Calculated properties

| Formula | Symmetry | Theory | Height of the empty 4f level above the Fermi level [eV] | Valence of the lanthanide in the Hubbard-I limit |
|---|---|---|---|---|
| SmMo2Al4 | I4/mmm | the Hubbard-I limit (on PBEsol, with multiplets scaled to measurement) | 1.48 | 3 |
| Sm3Bi5 | I4/mmm | the Hubbard-I limit (on PBEsol, with multiplets scaled to measurement) | 0.80 | 3 |
| Sm3MgC | Pm-3m | the Hubbard-I limit (on PBEsol, with multiplets scaled to measurement) | 1.20 | 3 |
| SmBiS | P4/nmm | the Hubbard-I limit (on PBEsol, with multiplets scaled to measurement) | 0.50 | 3 |
| Sm2AgIn3 | P3m1 | the Hubbard-I limit (on PBEsol, with multiplets scaled to measurement) | 0.75 | 3 |
| SmTlPb2 | Cmcm | the Hubbard-I limit (on PBEsol, with multiplets scaled to measurement) | 0.68 | 3 |
| CaSm3Be | Pm-3m | the Hubbard-I limit (on PBEsol, with multiplets scaled to measurement) | 0.60 | 3 |
| Sm7Hg6Si2 | Cmmm | the Hubbard-I limit (on PBEsol, with multiplets scaled to measurement) | 0.55 | 3 |
| antiperovskite Sm3InN | - | the Hubbard-I limit (on PBEsol, with multiplets scaled to measurement) | 1.30 | 3 |
| La13Sm3Mg4Cu4 | R3m | the Hubbard-I limit (on PBEsol, with multiplets scaled to measurement) | 0.64 | 3 |
| SmAg2Ge2 | I4/mmm | the Hubbard-I limit (on PBEsol, with multiplets scaled to measurement) | 0.66 | 3 |
| Sm2Mg3In | R-3m | the Hubbard-I limit (on PBEsol, with multiplets scaled to measurement) | 0.43 | 3 |
| Sm2Mg3Cd | P4/mmm | the Hubbard-I limit (on PBEsol, with multiplets scaled to measurement) | 0.48 | 3 |